Calculated properties

Calculations on the orthorhombic MgCd₄SSe₄ (1 0 0) surface (Imm2, No. 44) (6.4 Å film) with PBE+D3 yield a VBM depth below vacuum of 5.45 eV.
Calculations on a 2D slab of monoclinic ordered SnS₀.₅Se₁.₅ (Pm, No. 6) (2 layers) with PBE+D3(BJ) (remark: doubtful) yield a VBM depth below vacuum of 6.07 eV.
Calculations on the (100) surface of In2AlSb3 (I-4m2) (6.9 Å film) with GGA-PBE yield a VBM depth below vacuum of 4.65 eV.
With HSE06, we obtain for the orthorhombic In₃P₂As (0 1 0) surface (Imm2, No. 44) (19.2 Å film) a VBM depth below vacuum of 5.40 eV.
Calculations on the wurtzite SiC (112̄0) surface (4.6 Å film, hydrogen-capped) with GGA-PBE yield a VBM depth below vacuum of 5.48 eV.
With revPBE, we obtain for a sheet of GeSe a VBM depth below vacuum of 4.13 eV.
Calculations on a sheet of Sb4S5Se (Cm) (2 layers) with revPBE+D3(BJ) (remark: doubtful) yield a VBM depth below vacuum of 4.98 eV.
Calculations on the orthorhombic Ga₂NP (1 0 0) surface (Pmn2₁, No. 31) (7.0 Å film) with GGA-PBEsol yield a VBM depth below vacuum of 5.62 eV.
With GGA-PBEsol, we obtain for the monoclinic ordered Sc₀.₈Al₀.₂N (1 1 0) surface (C2/m, No. 12) (8.8 Å film) a VBM depth below vacuum of 3.28 eV.
Calculations on a 2D slab of SnPb₃S₂Se₂ with LDA (remark: doubtful) yield a VBM depth below vacuum of 4.35 eV.
Calculations on the (110) surface of AlN (F-43m) (9.3 Å film) with r²SCAN yield a VBM depth below vacuum of 5.91 eV. When AlN (P63mc) is measured, the ionisation energy is 9.5 eV (air-exposed epitaxial film, unchanged after sputter and anneal, synchrotron ARUPS).
With r²SCAN, we obtain for the (1 1 0) surface of stishovite (SiO₂) (12.0 Å film) a VBM depth below vacuum of 8.33 eV. In the lab, SiO2 (amorphous) shows an ionisation energy of 9.4 eV.
With TPSS, we obtain for a sheet of orthorhombic GeS (Pnma) (4 layers) a VBM depth below vacuum of 4.90 eV. In the lab, GeS (orthorhombic (GeS-type, Pnma)) shows an ionisation energy of 5.7 eV (photoemission).
With PBE+D3, we obtain for the orthorhombic ordered Ge₀.₅Si₀.₅O₂ (1 1 0) surface (C222₁, No. 20) (10.2 Å film) (remark: doubtful: a label or description may not fit the structure that was computed) a VBM depth below vacuum of 8.33 eV.
With SCAN, we obtain for the (010) surface of PbSO3 (P21/m) (10.6 Å film) a VBM depth below vacuum of 6.46 eV.
Calculations on a 2D slab of monoclinic ordered W₀.₅Mo₀.₅O₃ (Pm, No. 6) (1 layer) with rev-vdW-DF2 (remark: doubtful) yield a VBM depth below vacuum of 8.40 eV.